First-principles data

CdGeN2 (I-42d) by MN12-L → computed widest gap near the Fermi level 0.960 eV, computed gap between filled and empty levels 0.960 eV
KSe (No. 189), cesium replacing potassium (Cs_K) (site 1 of 2), substitution level 1/18 by HSE06 → computed widest gap near the Fermi level 1.712 eV, computed gap between filled and empty levels 1.712 eV
NaGeSbO5 (C2/c), Sn substituting for Ge, 1 in 6 by r2SCANh → computed widest gap near the Fermi level 3.726 eV, computed gap between filled and empty levels 3.726 eV
Li3TaSSe3 (No. 160), neutral fluorine interstitial (F_i), supercell size: 32 atoms by HSE06 → computed widest gap near the Fermi level 2.815 eV, computed gap between filled and empty levels 0.501 eV, net spin moment of the cell 1 μB, largest spin moment on one atom 0.272 μB
Cs2LiSb (No. 63), selenium replacing antimony (Se_Sb), substitution level 1/8 by HSE06 → computed widest gap near the Fermi level 1.218 eV, computed gap between filled and empty levels 0.000 eV
chalcopyrite CuBS2, lead replacing copper (Pb_Cu), 10% Pb-doped by DD-r2SCANH → computed widest gap near the Fermi level 1.852 eV, computed gap between filled and empty levels 0.000 eV [measured: CuBS2 (I-42d): optical gap = 3.61 eV (at an unstated temperature, by diffuse reflectance, on a powder)]
InGa3P3As (Amm2) by HSE06 → computed widest gap near the Fermi level 1.759 eV, computed gap between filled and empty levels 1.759 eV
MgVO3 (No. 63) by HSE06 → computed widest gap near the Fermi level 4.044 eV, computed gap between filled and empty levels 4.044 eV, largest spin moment on one atom 0.784 μB
MgMnBi2S4Cl2 (No. 12) by PBEsol (remark: not the ground state) → computed widest gap near the Fermi level 0.518 eV, computed gap between filled and empty levels 0.518 eV
Rb3NbSeTe3 (No. 160), neutral vacant rubidium site (Va_Rb), supercell size: 32 atoms by HSE06 → computed widest gap near the Fermi level 1.884 eV, computed gap between filled and empty levels 0.000 eV
TlFeF6 (No. 148) by GW (G0W0@HSE06) → computed widest gap near the Fermi level 6.083 eV, computed gap between filled and empty levels 6.083 eV
Cd6S5Se (No. 21), iodine replacing sulfur (I_S) (site 2 of 3), substitution level 1/10 by HSE06 → computed widest gap near the Fermi level 1.767 eV, computed gap between filled and empty levels 0.000 eV
RbCl2F (No. 8), sulfur replacing fluorine (S_F), substitution level 1/9 by r2SCAN0 (remark: doubtful) → computed widest gap near the Fermi level 2.527 eV
FeB2O4 (C2/c), neutral O vacancy (4-fold site), 28-atom cell by LC-ωPBE (remark: not the ground state) → computed widest gap near the Fermi level 6.409 eV, computed gap between filled and empty levels 6.409 eV, net spin moment of the cell 14 μB, largest spin moment on one atom 3.559 μB
Ga2Al5P7 (No. 160), selenium replacing phosphorus (Se_P) (site 5 of 7), substitution level 1/21 by DD-r2SCANH → computed widest gap near the Fermi level 1.853 eV, computed gap between filled and empty levels 0.000 eV
In4GaAl3Sb8 (No. 160), neutral gallium-on-indium antisite defect (Ga_In) (site 1 of 2), supercell size: 32 atoms by HSE06 → computed widest gap near the Fermi level 0.701 eV, computed gap between filled and empty levels 0.701 eV
MgZnSSe (No. 8), phosphorus replacing selenium (P_Se) (next to 4 Zn), 11.1% P-doped by HSE06 → computed widest gap near the Fermi level 2.574 eV, computed gap between filled and empty levels 0.000 eV, largest spin moment on one atom 0.217 μB
CdHgZnTe3 (No. 156), indium replacing zinc (In_Zn) (site 2 of 2), substitution level 1/8 by HSE06 → computed widest gap near the Fermi level 0.590 eV, computed gap between filled and empty levels 0.000 eV
Mo2RuSe4 (No. 2), tungsten replacing molybdenum (W_Mo) (site 1 of 2), substitution level 1/8 by r2SCAN+D3(BJ)-ATM → computed widest gap near the Fermi level 0.575 eV, computed gap between filled and empty levels 0.575 eV [measured: undoped Mo2RuSe4 (Chevrel phase, R-3): band gap = 1.3 eV]
In3Ga4P4As3 (No. 160) by HSE06 → computed widest gap near the Fermi level 0.911 eV, computed gap between filled and empty levels 0.911 eV
beta-cristobalite SiO2 (No. 122), bismuth replacing silicon (Bi_Si), 25% Bi-doped by B1WC → computed widest gap near the Fermi level 3.960 eV, computed gap between filled and empty levels 1.810 eV, net spin moment of the cell 1 μB, largest spin moment on one atom 0.292 μB [measured: SiO2 (P3221): optical gap = 8.5 eV (the onset of absorption, not the exciton's peak, at 80 K, by optical absorption, on a single crystal)]
kesterite Cu2ZnGeS4 by HSE06 → computed widest gap near the Fermi level 1.962 eV, computed gap between filled and empty levels 1.962 eV [measured: band gap = 2.25 eV (single crystal, spectroscopic ellipsometry at room temperature)]
RhTe6Br3 (No. 167), iodine replacing bromine (I_Br), substitution level 1/12 by HSEsol → computed widest gap near the Fermi level 1.726 eV, computed gap between filled and empty levels 1.726 eV
Mg2CoWO6 (No. 146), silver replacing magnesium (Ag_Mg) (site 1 of 2), substitution level 1/8 by HSE06 (remark: doubtful: the run may have ended in a false, metastable or unconverged electronic or spin state) → computed widest gap near the Fermi level 1.938 eV, computed gap between filled and empty levels 1.938 eV, net spin moment of the cell 9 μB, largest spin moment on one atom 2.703 μB
pyroxene-type BiGaO3, aluminum replacing gallium (Al_Ga), 25% Al-doped by DD-PBE0 → computed widest gap near the Fermi level 3.703 eV, computed gap between filled and empty levels 3.703 eV
TiVO4 (P21/m) by HISS (remark: doubtful) → computed widest gap near the Fermi level 4.016 eV
half-Heusler TiPtGe, lead replacing germanium (Pb_Ge), substitution level 1/8 by r2SCAN → computed widest gap near the Fermi level 1.045 eV, computed gap between filled and empty levels 1.045 eV
theta-Al2O3 (C2/m), As substituting for Al (4-fold site), 1 in 16 by HSE06 → computed widest gap near the Fermi level 4.626 eV, computed gap between filled and empty levels 4.626 eV [measured: undoped Al2O3 (θ, C2/m): band gap = 7.4 eV]
ordered In0.5Al0.5Se (No. 9), arsenic replacing selenium (As_Se) (site 2 of 2), substitution level 1/16 by TM → computed widest gap near the Fermi level 0.379 eV, computed gap between filled and empty levels 0.000 eV
Sc3Al3N2O6 (No. 12) by MS2 → computed widest gap near the Fermi level 3.211 eV, computed gap between filled and empty levels 3.211 eV
Li4OsH6 (No. 167) by vdW-DF-cx → computed widest gap near the Fermi level 2.702 eV, computed gap between filled and empty levels 2.702 eV
KMgAgSe2 (Cmme) by PBEsol+D3 → computed widest gap near the Fermi level 1.667 eV, computed gap between filled and empty levels 1.667 eV